{"compound": "RbTeF6", "system": "(11-20)-oriented slab, about 8 Å thick (on the ordered crystal's own axes), with Cl for the outermost F", "method": "r2SCAN", "calculated VBM–CBM gap [eV]": 0.00}
{"compound": "NbSn2", "space_group": "I4/mmm", "system": "(100) surface, 7.3 Å film", "method": "HSEsol", "calculated VBM–CBM gap [eV]": 0.00, "experimental value": "bulk NbSn2 (Fddd): band gap 0 eV (a metal, no gap)"}
{"compound": "InGa4Al", "space_group": "C2/m, No. 12", "system": "(110) facet, 11.8 Å film", "method": "PBEsol", "calculated VBM–CBM gap [eV]": 0.00}
{"compound": "Ag10Zn2AsP", "space_group": "I4/mmm", "method": "r2SCAN+SOC", "calculated VBM–CBM gap [eV]": 0.00}
{"compound": "ordered Al0.125In0.875P0.25Sb0.75", "space_group": "Pm, No. 6", "method": "PBEsol", "calculated VBM–CBM gap [eV]": 0.00}
{"compound": "WRh5", "space_group": "P-62m, No. 189", "system": "(10-10) facet, 16.3 Å film", "method": "r2SCAN", "calculated VBM–CBM gap [eV]": 0.00}
{"compound": "Ta3W2Mo", "space_group": "P2/m, No. 10", "system": "(100) facet, 8.4 Å film", "method": "vdW-DF3-opt2", "calculated VBM–CBM gap [eV]": 0.00}
{"compound": "Hf3S4SeTe", "space_group": "Cm, No. 8", "system": "2D slab, 2 layers", "method": "HSE12s", "calculated VBM–CBM gap [eV]": 0.66}
{"compound": "Mo2CrRuN4", "space_group": "P3m1", "system": "(11-20) surface, 5.6 Å film", "method": "r2SCAN", "calculated VBM–CBM gap [eV]": 0.00}
{"compound": "tellurium", "space_group": "Pm-3m, No. 221", "method": "MS2", "calculated VBM–CBM gap [eV]": 0.00, "experimental value": "Te (P3121): band gap 0.34 eV (crystalline Te)"}
{"compound": "Sc2Ge", "space_group": "P4/nmm, No. 129", "system": "(100) facet, 10.1 Å film", "method": "HSE06", "calculated VBM–CBM gap [eV]": 0.00}
{"compound": "vanadium mononitride", "space_group": "I41md, No. 109", "system": "(110) facet, 7.5 Å film", "method": "HISS", "calculated VBM–CBM gap [eV]": 1.07, "experimental value": "bulk VN (NaCl type, Fm-3m): band gap 0 eV (a metal, no gap)"}
{"compound": "MgFe6Ge4", "system": "(0001) film, about 13 Å thick (on the ordered crystal's own axes)", "method": "HSE06", "calculated VBM–CBM gap [eV]": 0.00}
{"compound": "ordered HfCuSn0.5Si0.5P", "space_group": "P-4m2, No. 115", "method": "HSE06", "calculated VBM–CBM gap [eV]": 0.00}
{"compound": "ZrInTe", "space_group": "I4/mmm, No. 139", "method": "HSE12s", "calculated VBM–CBM gap [eV]": 0.00}
{"compound": "Y2IrNiAl", "space_group": "Imm2", "system": "(100) surface, 4.1 Å film", "method": "vdW-DF2", "calculated VBM–CBM gap [eV]": 0.00}
{"compound": "NiCu2Al2", "space_group": "Cm, No. 8", "method": "PBEsol", "calculated VBM–CBM gap [eV]": 0.00}
{"compound": "Rh5SiGe2", "space_group": "Pmc21, No. 26", "method": "HSE06", "calculated VBM–CBM gap [eV]": 0.00}
{"compound": "potassium chromium disulfide", "space_group": "P-3m1, No. 164", "system": "(11-20) facet, 5.4 Å film", "method": "HSE06", "calculated VBM–CBM gap [eV]": 1.10}
{"compound": "AuBi", "space_group": "Fm-3m, No. 225", "system": "(110) facet, 6.2 Å film", "method": "v2-sregTM", "calculated VBM–CBM gap [eV]": 0.00}
{"compound": "NaLuSe2", "space_group": "R-3m, No. 166", "system": "(11-20) facet, 8.0 Å film", "method": "sX-LDA", "calculated VBM–CBM gap [eV]": 2.65}
{"compound": "La3Ga2Ge4", "system": "(001)-oriented slab, about 8 Å thick (on the ordered crystal's own axes)", "method": "GAM", "calculated VBM–CBM gap [eV]": 0.00}
{"compound": "BaZrN2", "space_group": "P4/nmm", "method": "HSE12s", "calculated VBM–CBM gap [eV]": 2.19, "experimental value": "band gap 1.97 eV (polycrystal, optical absorption edge)"}
{"compound": "KAuTe2", "space_group": "P4/mbm, No. 127", "system": "(100) facet, 4.0 Å film", "method": "PBEsol", "calculated VBM–CBM gap [eV]": 1.00}